DFT results

When SrCuSeF [P4/nmm] (+2% axial strain along [110] at fixed cross-section) is calculated with HISS (remark: without LO-TO splitting), the highest-frequency Γ mode without LO–TO splitting is 301 cm⁻¹. When Ba3Mg3Sb2AsH3 [R3] is calculated with vdW-DF-C09 (remark: doubtful), the average electron effective mass is 0.29 m₀. When Y2GaSi [Pm] is calculated with PET-OMat-S (machine-learned potential), the V/N is 22.9 Å³ per atom. We ran r2SCAN meta-GGA on HgIn4P4Se [R3m] and found that its V/N is 26.4 Å³ per atom. We ran DFT (PBEsol) on MgIn2Se4 [I-42m] (biaxial ε∥ = +0.8%, (110) plane) and found that its softest optical mode frequency at q = 0 (negative if unstable) is 62.45 cm⁻¹. We ran DFT (PBEsol) on Cd7S6Se [R3m] and found that its formation energy from the elements is -0.63 eV atom⁻¹. We ran DFT (PBEsol) on TaRuIrCo [Pmmm] and found that its V/N is 13.6 Å³ per atom. When Ag2CuSbS4 [I-42m] is calculated with DFT (PBEsol), the single-crystal elastic constant C33 is 91.59 GPa, the single-crystal elastic constant C44 is 25.89 GPa, the ν (Hill average) is 0.377, the longitudinal sound velocity vl (polycrystalline) is 4.276 km/s, the transverse wave speed cT in a polycrystalline solid is 1.903 km/s and the Debye temperature from elastic wave velocities is 229.3 K. We ran PBEsol+DMFT on CoP [I41md] and found that its maximum long-time d-shell magnetic moment in the paramagnetic phase is 0.146 Bohr magnetons, its max. d-shell μ_inst is 1.353 Bohr magnetons and its m*/m_band is 1.281. When CoPt2Sn [P4/mmm] is calculated with HSE06 hybrid DFT (remark: not the ground state; doubtful: the run may have ended in a false, metastable or unconverged electronic or spin state), the formation energy from the elements is -0.50 eV atom⁻¹. We ran DFT (PBEsol) on V3Cu [Cmmm] (P = 10 GPa) and found that its V/N is 11.9 Å³ per atom. As measured, AlN (P63mc) has a volume of 10.43 Å³/atom (diffraction). We ran DFT (PBEsol) on AlN [P42/mnm] and found that its V/N is 10.9 Å³ per atom. When Cu4SO3 [I-42m] is calculated with DFT (PBEsol), the electronic DOS in a window of about ±0.4 eV centered on the Fermi energy is 0.503 states/eV per atom, the highest phonon frequency at q = 0 for the cell used in the calculation is 515.5 cm⁻¹ and the ΔH_mix relative to CuO (P42/mmc) and CuS (P42/mmc) is 63.39 meV per atom. When W4Nb3Mo [Cm] (+0.75% biaxial strain in the (001) plane) is calculated with PET-MAD-S 1.6 (machine-learned potential), the E_strained − E_unstrained is 1.823 meV per atom and the mean in-plane stress (negative in compression) is 2.276 GPa. We ran r2SCAN+SOC on In4Ga2As3Sb3 [P3m1] and found that its formation energy from the elements is -0.25 eV atom⁻¹. When K2CdSnS4 [C2] ([010] axis strained uniaxially by +0.8%) is calculated with r2SCAN meta-GGA, the softest optical mode frequency at q = 0 (negative if unstable) is 60.36 cm⁻¹, the orientationally averaged electronic relative permittivity εr,∞ is 4.188 and the zero-frequency electronic refractive index (directional average) is 2.047. We ran rVV10 on W2SeS2Te [P1] (remark: doubtful: it relaxed to a cell whose proportions differ from the given one's by over 8%) and found that its V/N is 21.4 Å³ per atom. Experimentally, CaMoO4 (tetragonal scheelite, I41/a) has a band gap of 3.79 eV (powder, UV-vis diffuse reflectance). When CaMoO4 [Cmcm] is calculated with BEEF-vdW, the calculated E_gap is 3.78 eV. When CuHf2Sb3 [P-4m2] is calculated with r2SCAN meta-GGA (remark: without LO-TO splitting), the highest-frequency Γ mode without LO–TO splitting is 173 cm⁻¹. When Sn4S5 [I4/m] is calculated with PET-OMAD-S (machine-learned potential) (remark: without LO-TO splitting), the highest-frequency Γ mode without LO–TO splitting is 211 cm⁻¹. We ran r2SCAN+rVV10 on K2NaInI4 [P2/m] (+1.5% axial strain along [010] at fixed cross-section) and found that its calculated E_gap is 3.02 eV. When Hf3TiC2N2 [Cmmm] is calculated with PET-OMat-S (machine-learned potential), the bulk modulus B is 243 GPa. When LuAlSi [I4_1md] is calculated with SevenNet-l3i5 (machine-learned potential), the V/N is 19.5 Å³ per atom. We ran DFT (PBEsol) on AgNi4Sn [F-43m] and found that its softest optical mode frequency at q = 0 (negative if unstable) is 76.65 cm⁻¹. When YScAl4 [F-43m] is calculated with PET-OMat-S (machine-learned potential), the longitudinal sound velocity vl (polycrystalline) is 6.856 km/s, the transverse wave speed cT in a polycrystalline solid is 4.240 km/s and the Debye temperature from elastic wave velocities is 519.0 K. When ZnTe (F-43m) is measured, the volume is 28.08 Å³/atom (diffraction). When ZnTe [F-43m] is calculated with PET-OMAD-S (machine-learned potential), the V/N is 28.0 Å³ per atom. Experiment gives unstrained Ta3Au (Pm-3n) a volume of 17.78 Å³/atom (diffraction). When A15 Ta3Au (biaxial ε∥ = +0.5%, (001) plane) is calculated with TM, the V/N is 17.6 Å³ per atom. When SrNi2As2 [I4/mmm] (biaxial ε∥ = +1.5%, (100) plane) is calculated with optB88-vdW (remark: without LO-TO splitting), the highest-frequency Γ mode without LO–TO splitting is 234 cm⁻¹. We ran HISS on IrNiIn4 [P4/mmm] (constrained to the IrNiSn4 lattice) and found that its softest optical mode frequency at q = 0 (negative if unstable) is 88.19 cm⁻¹. We ran PET-OMat-S (machine-learned potential) on Sn9Si [R3m] and found that its V/N is 35.0 Å³ per atom. We ran DFT (PBEsol) on Lu4O [Pm-3m] and found that its bulk modulus B is 74 GPa. When PbHfO3 [P2_1/m] is calculated with r2SCAN meta-GGA (remark: without LO-TO splitting), the highest-frequency Γ mode without LO–TO splitting is 682 cm⁻¹.